Calculated properties

DFT (r2SCAN) gives O interstitial in 3:1:1 (In:Ga:Zn) amorphous In-Ga-Zn oxide (charge -2, as an oxide ion, with O bonded to Ga at 2.02 Å, In at 2.08 Å, In at 2.17 Å) (remark: a learned potential made the glass) a highest harmonic frequency from a partial Hessian of the defect atoms only of 524 cm⁻¹ and a net charge on that O (Bader partitioning) of -1.28 e.

RPBE//rev-vdW-DF2 predicts that the reaction Ru(EtCp)(dmpd)(g) + 6 HCHO(g) → Ru(s) + 7 C2H2(g) + 6 CO(g) + 9 H2(g) (dmpd: 2,4-dimethylpentadienyl) (remark: this method missed its lab check, putting depositions too far uphill) has a reaction energy from total electronic energies of 17.71 eV, a reaction free energy at 200 °C with each gas at 1 bar of 5.11 eV, a reaction free energy at 300 °C with each gas at 1 bar of 2.96 eV and a reaction free energy at 400 °C with each gas at 1 bar of 0.79 eV.

r2SCAN+rVV10 predicts that one CH4 molecule on free-standing pristine graphene (in the physisorbed state) has a distance between the center of mass and the sheet midplane of 3.34 angstrom, a sum of the net atomic Bader charges in the molecule of 0.00 e, a shortest distance from the molecule's C to the sheet's C of 3.38 Å, a shortest interatomic distance between the molecule's hydrogen and the sheet's carbon of 3.14 angstrom, a longest C-H bond length in the molecule of 1.091 Å and a maximum displacement of the membrane atoms of 0.03 angstrom.

r2SCAN ΔSCF on r2SCAN+rVV10 geometries predicts that a surface O atom (bonded to 3 Zr, and to Hf of the adsorbate; 0.2 Å below the adsorbate-free surface's top heavy atom) beside the adsorbed product of the step HfCl4 → HfCl3* + Cl* on clean (-111)-oriented monoclinic ZrO₂ surface (areal coverage of 0.75 per square nanometer) (remark: its lab check passed, but had no case like this; the product may have lower forms) has a binding energy Eb of the oxygen 1s level with respect to the vacuum level of the surface without adsorbates (calibrated to one measured line) of 535.75 eV, a ΔEB(O 1s) relative to the substrate line of 0.60 eV, an O 1s BE shift from the substrate line (initial-state part only) of 0.48 eV and a ΔBE_final(O 1s) vs. substrate peak of 0.12 eV.

r2SCAN+rVV10 gives Lu/Ta co-substituted HfO₂ (monoclinic, P21/c) with cation fractions of 3.12% and 3.12%, respectively (stress-free, Hf₃₀LuTaO₆₄ SQS supercell, one configuration) (remark: not checked against measurements) a calculated bandgap energy (counting any defect levels) of 4.12 eV.

DD-r2SCAN predicts that Y on Ca's site in CaF2 in Fm-3m (in its lowest form at each charge) (remark: not checked against measurements) has an isotropic elastic dipole in charge state +1 with the Fermi level at the VBM (positive for lattice expansion) of 0.0 eV.

DFT (r2SCAN) predicts that interstitial oxygen in amorphous InGaZnO₄ quenched at 270 K/ps (charge -2, as an oxide ion, with O bonded to Ga at 1.93 Å, In at 2.19 Å, In at 2.20 Å, In at 2.32 Å) (remark: a learned potential made the glass) has a highest harmonic frequency from a partial Hessian of the defect atoms only of 566 cm⁻¹ and a net charge on that O (Bader partitioning) of -1.32 e.

HSE06//r2SCAN+rVV10 predicts that the reaction HF(g) → HF(surface, split or whole) on initially bare amorphous HfO2, after adsorbing 7.5 HF per nm² (1.20 nm² cell) (remark: not checked against measurements; a rebuilt layer, which a real surface needn't reach; one patch of a glass that a learned potential made) has an integral reaction energy at this coverage, averaged from zero coverage of -1.47 eV and an average reaction energy from 5.0 per nm² to this coverage of -1.13 eV.

ωB97M-V/C-PCM//B3LYP-D4 gives the reaction of HF with GaCl₂(H₂O)–PH₂ (model compound for GaP) that cleaves the Ga–P linkage in aqueous solution (extra explicit waters: 3, etchant: 1 M, path: new group binds to the metal first) (remark: this method missed its lab check; in ωB97M-V/SMD it lies below a neighboring minimum, so is no barrier from that side; includes the metal's uptake of water; the metal may hold too few waters) a ΔG(separated reactants → Ga-P cleavage TS3) at 25 °C of -17.7 kJ/mol.

ωB97M-V/SMD//B3LYP-D4 with no outer waters predicts that the reaction [Zn(H₂PO₄)(H₂O)₅]⁺ + H₂PO₄⁻ ⇌ [Zn(H₂PO₄)₂(H₂O)₃] + 2 H₂O in aqueous solution (ligand, in any protonation state: phosphate) (remark: this method missed its lab check; the method's mean absolute error on like measurements is 8.1 log units) has a log10 of the complex formation constant at 25 °C of 5.3 and a standard-state reaction Gibbs free energy (25 °C) of -30.5 kJ/mol.

DFT (r2SCAN) gives Pt in an interstitial position (Ptᵢ) in zinc-blende GaAs a distance between Pt and its nearest neighbor Ga in the 0 charge state of 2.40 angstrom.

RPBE on r2SCAN geometries predicts that Fe dissolved in TiSi₂ in Fddd (rich limits from the elemental reference phases or the onset of spontaneous vacancy formation, neglecting secondary compound phases) (remark: not checked against measurements) has an activation energy for interstitial diffusion at equilibrium under Ti-rich conditions, referenced to the most stable site of 2.18 eV and an activation energy for interstitial diffusion at equilibrium under Si-rich conditions, referenced to the most stable site of 2.84 eV.

PBE0-D3(BJ)//ωB97X-D3(BJ) predicts that the gas-phase reaction between Nb(CH₃O)₅ and atomic H yielding Nb(CH₃O)₄(HCHO) and H₂ by abstraction (remark: the same calculation in ωB97M-V missed its lab check on transition metals' reaction enthalpies) has a heat of reaction ΔH at 298 K of -45.4 kJ/mol.

rev-vdW-DF2 predicts that the surface reaction TiF₄* + AlH₃* → AlH₃F* + TiF₃* on the Al-terminated γ-TiAl(110) surface has a d(Ti–F) at the transition state for the bond being cleaved of 3.22 angstrom, a r(F···Al) of the newly forming bond in the transition structure of 1.77 angstrom, an imaginary frequency of the transition state (magnitude, rigid slab) of 143 cm⁻¹, a q_Bader(ads) at the TS of -3.02 e and a ZPE correction to the forward barrier of -0.05 eV.

DFT (PBEsol) predicts that Si-substituted Pbca Hf₀.₅Zr₀.₅O₂ (antipolar orthorhombic), Si/(all cations) = 3.12% (stress-free, Zr₁₆Hf₁₅SiO₆₄ SQS supercell, one configuration) (remark: not checked against measurements) has a ΔE relative to the polar Pca2_1 phase of -0.2 meV per formula unit.

LAK on r2SCAN geometries gives an O atom (neighbours In at 2.09 Å (which has 5 O), In at 2.12 Å (5 O), In at 2.20 Å (6 O); H at 2.30 Å; 2.3 Å from the defect) at interstitial H (charge -1; as H on metal; nearest metals Zn at 1.6 Å, In at 1.9 Å, In at 2.4 Å, In at 3.1 Å and In at 3.2 Å) in non-crystalline In–Ga–Zn oxide with [In]:[Ga]:[Zn] = 4:2:3 (remark: such values missed their lab check; a learned potential made the glass; usually not the lowest form at this charge; includes a lasting rearrangement of the glass) a C_Q (e²qQ/h) of ¹⁷O of 5.01 MHz and a quadrupole asymmetry parameter η of 0.45.

DFT (r2SCAN) predicts that Ti₃SiC₂ MAX phase has a lattice constant a of 3.067 angstrom and a unit-cell parameter c of 17.680 angstrom. When Ti3SiC2 (P63/mmc) is measured, a = 3.065, c = 17.635 Å (diffraction).

r2SCAN+rVV10 gives wurtzite Al₀.₈₃Sc₀.₁₇N with 4.17% Lu on the cation sublattice (stress-free, one Al₃₈Sc₈Lu₂N₄₈ SQS, homogeneous ferroelectric reversal along the path through the layered-hexagonal nonpolar reference) a VTS per cation of 21.21 Å3, an axial ratio c/a at the transition state of 1.284 and a calculated bandgap energy (at the transition state) of 2.52 eV.

DFT (r2SCAN) gives Ti vacancy (V_Ti) diffusion in Ti₂CN in I4₁/amd (ordered alloy, self-diffusion of a constituent element) (remark: this method missed its lab check; diffusion in real samples may be far faster) a diffusion activation energy at the equilibrium vacancy concentration, bulk Ti reference of 10.22 eV.

transition-state theory with Eckart tunneling on ωB97M-V//ωB97X-D3(BJ) gives the gas-phase protolysis TaCl5 + HCOOH → Ta(HCOO)Cl4 + HCl (remark: this method missed its lab check on rates) a log10 of the bimolecular rate constant in cm³/(molecule·s) at 100 °C (high-pressure limit) of -12.9, a log10 of the bimolecular rate constant in cm³/(molecule·s) at 200 °C (high-pressure limit) of -13.0, a log10 of the bimolecular rate constant in cm³/(molecule·s) at 300 °C (high-pressure limit) of -13.0 and a log10 of the bimolecular rate constant in cm³/(molecule·s) at 400 °C (high-pressure limit) of -13.0.

hybrid DFT (HSE06) gives Cl_Se defect in a free-standing GaSe monolayer (remark: such sites, shapes and spins missed their lab check) a total spin magnetisation (q = -1) of 0.0 Bohr magnetons, a shortest Cl–Ga interatomic distance at charge -1 of 2.25 angstrom and a Bader partial charge on the Cl atom, cell charge -1 of -0.66 e.

ωB97M-V without VV10//ωB97X-D3(BJ) gives gaseous SeH(NHMe) (name: hydrido(methylamido)selenium) a permanent dipole moment of 1.63 D.

TASK on r2SCAN geometries gives InP:Ge (F-43m, N_Ge = 6.1×10²⁰ cm⁻³, 3.12% of P sites) (periodically arranged neutral impurities, cell dimensions from r2SCAN+rVV10 for the undoped crystal, no spin-orbit interaction) (remark: not checked against measurements) an unfolded spectral weight at the Fermi level of 69 %, a fraction of the band's weight on germanium at the Fermi surface of 13 % and a fraction of the band on the replaced host atom prior to doping, at the Fermi surface of 2.3 %.

r2SCAN+rVV10 predicts that a 3-atom Au cluster on Cu(100) (unreacted with the surface) (remark: this method missed its lab check) has an energy of the heaped or upright form less the flat-lying form of 1.28 eV.